* PtCoO2 (R-3m), Mn substituting for Pt, 1 in 7: DFT-r2SCAN a-axis lattice constant 2.825 Å, unit cell dimension c 17.84 Å, doped-site bond distance d$_{avg}$, averaged over the 2 nearest neighbours 1.980 Å, change in average atomic volume 0.046 %
* VTaN (P3m1), Vac$_{\mathrm{N}}^{0}$, 27-atom supercell: PBEsol+DMFT largest persistent d-electron local moment in the paramagnet 0.267 μB, instantaneous d-shell moment (maximum over sites) 1.840 μB
* ScSr$_{2}$O$_{3}$F(100) surface (P4/nmm), d$_{slab}$ = 6.0 Å: DFT-HSE06 ionization potential (IP) 4.7 eV
* Al$_{3}$Cu$_{3}$Ag(11$\bar{2}$0) surface (R3m), d$_{slab}$ = 6.9 Å: DFT-r2SCAN DOS within ~0.2 eV of E$_{F}$ 0.345 states/eV per atom
* Au$_{7}$Pd$_{3}$ (C2/m): DFT-r2SCAN DOS within ~0.4 eV of E$_{F}$ 0.339 states/eV per atom
* TlSe-type indium(II) telluride, vanadium-on-In substitution (4-fold site), 1 out of 16: HISS (remark: doubtful: the run may have ended in a false, metastable or unconverged electronic or spin state) theoretical max. energy gap near E$_{F}$ 0.564 eV, maximum local spin moment 2.713 μB [experimental value: undoped InTe (tetragonal TlSe-type, I4/mcm): band gap = 0.4 eV (77 K, scanning tunnelling spectroscopy)]
* Co$_{3}$TaTi$_{2}$ (P4/mmm): SevenNet-l3i5 (machine-learned potential) (remark: without LO-TO splitting) highest-frequency Γ mode without LO–TO splitting 179 cm⁻¹
* RbGeFBr$_{2}$ (P2$_{1}$/m), V$_{\mathrm{F}}^{0}$, 40-atom supercell: DFT-PBEsol total magnetic moment per cell 1 μB, maximum local spin moment 0.394 μB
* Sr3Al2Si2 (C2/m), Ge substituting for Al, 1 in 10: SevenNet-0 (machine-learned potential) substitutional energy -0.5 eV
* Zn$_{3}$WZr$_{4}$ (P4/mmm), Al$_{\mathrm{Zn}}$ (next to 1 W, 5 Zn and 8 Zr), 1 out of 12: DFT-r2SCAN a-axis lattice constant 3.373 Å, unit cell dimension c 13.13 Å, doped-site bond distance d$_{avg}$, averaged over the 14 nearest neighbours 3.104 Å, change in average atomic volume 0.332 %
* KC$_{2}$N$_{2}$I (C2/m), V$_{\mathrm{N}}^{0}$, 24-atom supercell: DFT-PBEsol theoretical max. energy gap near E$_{F}$ 1.568 eV, theoretical HOMO-LUMO energy gap ΔE$_{HL}$ 0.098 eV
* W$_{3}$NbS$_{6}$Se$_{2}$ (Imm2), Sb$_{\mathrm{Se}}$, 1 out of 4: r2SCAN+D3(BJ)-ATM+SOC DOS within ~0.4 eV of E$_{F}$ 0.376 states/eV per atom
* GaCuHf$_{2}$ (Fm$\bar{3}$m), Co$_{\mathrm{Cu}}$, 12.5% Co doping: DFT-PBEsol DOS within ~0.4 eV of E$_{F}$ 0.519 states/eV per atom, spin polarisation of the electronic states near the Fermi level -1.86 %, total magnetic moment per cell 2.204 μB, maximum local spin moment 1.509 μB
* Zn3S2Te (P3m1), (11-20) surface, 7.9 Å film: HISS conduction band minimum below the vacuum level 3.1 eV
* Cu$_{8}$AgPt$_{3}$, slab cut parallel to the (001) plane, approx. thickness: 13 Å, orientation: {111} (parent cubic basis), substitution: Co for outermost Cu: DFT-HSE06 (remark: doubtful: the cells may differ in a second way, such as a distortion that only some of them made, so their differences needn't come from the stated change) workfunction 4.8 eV
* YScAgZn (F-43m), Mg substituting for Zn, 1 in 8: DFT-r2SCAN substitutional energy 0.7 eV
* CuPt$_{2}$Hf(100) surface (Pmmn), d$_{slab}$ = 9.1 Å: BEEF-vdW (remark: doubtful: it includes the strain energy of another functional's geometry) surface formation energy 1.5 J/m2
* Ga$_{2}$Sr$_{4}$SiGeN$_{2}$ (Pm): PET-OMat-S (machine-learned potential) B$_{0}$ 49 GPa
* TlU$_{2}$Se$_{6}$(100) surface (Immm), d$_{slab}$ = 3.9 Å: DFT-PBEsol (remark: doubtful) net magnetic moment μ 0.4 μB per atom
* KH$_{4}$MnO$_{2}$Cl$_{3}$ (P$\bar{1}$), O$_{\mathrm{i}}^{0}$, 44-atom supercell: r2SCAN+rVV10 total magnetic moment per cell 20 μB, maximum local spin moment 4.410 μB
* beta-BiFeO3 (Pnma): DFT-HSE06 (remark: not the ground state) maximum local spin moment 4.155 μB [experimental value: BiFeO3 (R3c): ordered moment = 3.75 μB (for Fe)]
* ZnRhSr, slab cut parallel to the (100) plane, thickness: approx. 9 Å, indexing: ordered cell: DFT-r2SCAN (remark: doubtful) DOS within ~0.2 eV of E$_{F}$ 0.317 states/eV per atom
* ZnNiHfMg (F$\bar{4}$3m), Cd$_{\mathrm{Mg}}$, 1 out of 8: BEEF-vdW DOS within ~0.4 eV of E$_{F}$ 0.549 states/eV per atom
* Mg3Y3RhAgZn (P-6): TM DOS within ~0.4 eV of E$_{F}$ 0.727 states/eV per atom
* SnTe (tin monotelluride) (Pnma), 2D sheet, N = 2 layers: DFT-HSE06 ionization potential (IP) 4.2 eV
* PuI3 (Cmcm): HSE06+D3(BJ) (remark: doubtful) theoretical electronic band gap 1.9 eV
* Ca$_{3}$N$_{2}$ (tricalcium dinitride) (C2/m), Si$_{\mathrm{N}}$ (site 2 of 3), 1 out of 12: r2SCAN+D3(BJ)-ATM total magnetic moment per cell 1 μB, maximum local spin moment 0.377 μB
* Ir$_{4}$BaGe$_{6}$(001) surface (I$\bar{4}$2m), d$_{slab}$ = 13.4 Å: r2SCAN+rVV10+SOC DOS within ~0.2 eV of E$_{F}$ 0.361 states/eV per atom
* MoMnIrSi (F-43m): DFT-PBEsol θ$_{D}$^el 440.4 K
* Cr$_{2}$SrBa$_{2}$O$_{8}$ (R3m), V$_{\mathrm{Cr}}^{0}$ (site 1 of 2), 26-atom supercell: DFT-r2SCAN average outward movement of the atoms coordinating the defect site 0.386 Å, maximum atomic displacement in the host lattice 0.399 Å
* InPd$_{2}$SrSi(100) surface (P4/nmm), d$_{slab}$ = 6.5 Å: DFT-r2SCAN avg. NN distance r$_{NN}$ 2.636 Å, geometric slab thickness excluding atomic radii 4.528 Å, minimum nearest-neighbour distance 2.361 Å
* BiBa$_{4}$TeO (P2$_{1}$/m), V$_{\mathrm{Ba}}^{0}$ (14-fold site), vs. pure elements, 28 atoms/cell: GAM (remark: doubtful: it includes the strain energy of another functional's geometry) formation enthalpy -0.9 eV